Computed values

- Ba2PbPtO6 (space group Fm-3m, No. 225): PBE maximum local magnetic moment 0.21 Bohr magnetons, magnetisation μ0M 0.05 T, absolute spin polarisation at the Fermi level 36 %, energy gain of the FM state over the most stable alternative spin configuration 3 meV per magnetic atom
- ZnBe4S5 (space group R3m, No. 160): HSE06 ΔEf -1.11 eV/atom
- TlC4Cl (space group P1): r²SCAN+rVV10 volume per atom 17.2 Å3/atom
- sulvanite Cu3NbSe4 (space group P-43m): PBE ΔEf -0.53 eV/atom
- antifluorite Cu2S, spin-unpolarized: r2SCAN volume per atom 14.1 Å3/atom [expt.: Cu2S (P43212): volume = 15.02 Å³/atom (diffraction)]
- CrRhTe (space group F-43m, No. 216): PBEsol ΔEf 0.01 eV/atom
- LaRh2Te2 (space group I4/mmm, No. 139): r2SCAN density ρ 8.72 g/cc, cohesion energy 4.65 eV/atom, DOS at EF 0.45 per eV per atom
- CsLuSe2 (space group P-6m2, No. 187): r²SCAN+rVV10 volume per atom 30.4 Å3/atom